| formula | symmetry | case | measured | method | remark | result |
|---|---|---|---|---|---|---|
| monoclinic ordered W0.75Mo0.25Si2 | No. 12 | under biaxial strain of -3% in the (010) plane | - | PBEsol | - | volume per atom 12.7 Å³ per atom |
| rhombohedral LuPb2TaO6 | No. 146 | - | - | PBE | - | volume per atom 15.7 Å³ per atom |
| monoclinic ordered Ge1.5Si1.5N4 | No. 6 | under biaxial strain of -1% in the (001) plane | - | PBE | - | longest center-to-vertex distance in the Si coordination polyhedron 1.776 Å; strain perpendicular to the (001) plane 0.778 % |
| tetragonal ordered Ge0.5Si0.5O2 | No. 113 | under biaxial strain of +2% in the (001) plane | - | PBE | - | theoretical band-gap energy 2.64 eV |
| B1 YTe | - | - | - | LDA | - | density of states N(E) averaged over approximately EF ± 0.2 eV 0.535 states/eV per atom; Fermi-surface average of vF 8.296 10⁵ m/s |
| monoclinic Zr6NbGeO16 | No. 5 | - | - | PBE | - | volume per atom 11.4 Å³ per atom |
| Ni2GeSi | Pmc21 | +3% uniaxial strain along [100] | - | PBEsol | - | volume per atom 12.5 Å³ per atom |
| Mg4SiGe | P4/mmm | - | - | PBEsol | - | bulk modulus B 55 GPa |
| WMoSSe3 | P3m1 | +3% biaxial strain in the (0001) plane | - | TASK | doubtful: the gap is so narrow that the bands may be inverted | harmonic average of the effective mass of holes over crystal directions 0.649 mₑ |
| orthorhombic Na2SeO4 | No. 70 | +2.4% uniaxial deformation along [001] | unstrained Na2SeO4 (Fddd): volume 13.94 Å³/atom (diffraction) | PBE | - | volume per atom 14.8 Å³ per atom |
| monoclinic ordered In0.5Al0.5N | No. 8 | under biaxial strain of -1.2% in the (100) plane | - | r2SCAN | - | a-axis length 12.16 Å; b-axis lattice constant 3.266 Å; lattice parameter c 5.714 Å; crystal density 5.586 g/cm3; mean nearest-neighbour distance 1.947 Å; smallest first-neighbour distance of indium 2.092 Å |
| rhombohedral Pb7S4Se3 | No. 166 | R-3m ordering, 29% unlike pairs | - | PBEsol | - | formation energy -0.55 eV per atom |